Computed values

Compound & Space group & System & Functional & Remark & Result & experiment \\
\hline
rhombohedral lithium bismuthate & R-3c, rhombohedral & - & PBE & - & electron effective mass 0.54 m_e & - \\
alpha-ZrNI & Pmmn & - & r²SCAN & - & hole mass (harmonic mean over directions) 0.412 m_e & - \\
Mg6ZnS7 & R-3m & -1.5% biaxial strain in the (0001) plane & PBE & doubtful & hole mass (harmonic mean over directions) 1.008 m_e & - \\
cubic niobium mononitride & - & - & PBE & - & volume 10.9 Å³/atom & volume 10.50 Å³/atom (diffraction) \\
cubic LiMn2S4 & Fd-3m, cubic & - & PBE & - & magnetic moment 0.72 μB/atom & - \\
trigonal Ge2SbGaS5 & P3m1, trigonal & - & rev-vdW-DF2 & doubtful: the gap is so narrow that the bands may be inverted & electron effective mass 0.26 m_e & - \\
rhombohedral LiCa3MgB3N6 & R-3m, rhombohedral & - & r²SCAN & - & static dielectric constant 15.2 & - \\
orthorhombic In2BSbAs2 & Imm2, orthorhombic & - & PBEsol & - & volume 24.3 Å³/atom & - \\
Pb4SSe3 & Pm & at 2 GPa & rev-vdW-DF2 & - & lattice constant a 4.230 Å; lattice constant b 4.353 Å; lattice constant c 11.77 Å; density 8.415 g/cm³; mean distance to the nearest neighbour 2.835 Å; mean distance from the Pb site to its 3 nearest neighbours 2.909 Å & - \\
trigonal zinc silicon nitride & P3m1, trigonal & -1.6% uniaxial strain parallel to [1-100] & PBEsol & - & energy relative to the unstrained cell 2.262 meV/atom; uniaxial stress, positive in tension -4.207 GPa & - \\
Hf2BO & R-3m & on the lattice of Hf2CO & TPSS & - & density of states within about 0.2 eV of the Fermi level 0.290 states/eV per atom; mean Fermi velocity 6.780 10⁵ m/s & - \\
cubic Hg4Te3Se & P-43m, cubic & - & PBE & - & density 7.429 g/cm³; mean distance to the nearest neighbour 2.800 Å; lattice constant a 6.562 Å; mean distance from the Hg site to its 4 nearest neighbours 2.842 Å & - \\
Cu2Sb-type dimanganese antimonide & - & +3% uniaxial strain parallel to [001] & r²SCAN & - & density of states within about 0.4 eV of the Fermi level 0.603 states/eV per atom; largest spin moment on one atom 3.828 μB & unstrained Mn2Sb (P4/nmm): ordered moment 3.9 μB (for Mn, site II, neutron diffraction) \\
trigonal Mo4Cr4CN7 & P3m1, trigonal & (0001)-plane biaxial strain: -2% & r²SCAN & doubtful & density of states within about 0.4 eV of the Fermi level 0.514 states/eV per atom & - \\
monoclinic In4P3As & Cm, monoclinic & - & PET-OMat-S (machine-learned potential) & - & volume 27.2 Å³/atom & - \\
tetragonal Sr2HfNbO6 & P4/mmm, tetragonal & pressure: 9 GPa & optB88-vdW & - & density of states within about 0.2 eV of the Fermi level 0.206 states/eV per atom & - \\
In3P2As & I-4m2 & - & GFN1-xTB (tight binding) & - & lowest optical phonon at the zone centre (negative if imaginary) 36.77 cm⁻¹ & - \\
W2Mo5 & C2/m & - & r²SCAN & - & shortest distance from W to its first shell of neighbours 2.733 Å; longest distance from W to its first shell of neighbours 2.743 Å & - \\
BaSrMg4P4 & P-3m1 & - & PBE & - & formation energy -0.97 eV/atom & - \\
rhombohedral PtAu & R-3m, rhombohedral & (0001)-plane biaxial strain: +1.6% & EAM (force field) & - & volume 17.4 Å³/atom & - \\
cubic MnFeNi6 & Fm-3m, cubic & - & PET-OMat-S (machine-learned potential) & - & lowest optical phonon at the zone centre (negative if imaginary) 131.8 cm⁻¹ & - \\
hexagonal Cs2RbMn3F9 & P63/mmc, hexagonal & - & PBE+U & - & lattice constant a 6.285 Å; lattice constant c 15.28 Å & - \\
Hf4AlN3 & P63/mmc & - & PET-OMat-S (machine-learned potential) & - & volume 13.8 Å³/atom & - \\
alpha-PbO2-type stannic oxide & - & - & PBEsol & - & density 6.970 g/cm³; mean distance to the nearest neighbour 2.043 Å; lattice constant a 4.748 Å; lattice constant b 5.757 Å; lattice constant c 5.254 Å; mean distance from the Sn site to its 7 nearest neighbours 2.245 Å & a = 4.714, b = 5.727, c = 5.214 Å (powder, X-ray diffraction, on the paper's own axes); SnO2 (cassiterite, P42/mnm): density 7 g/cm³ (synthetic) \\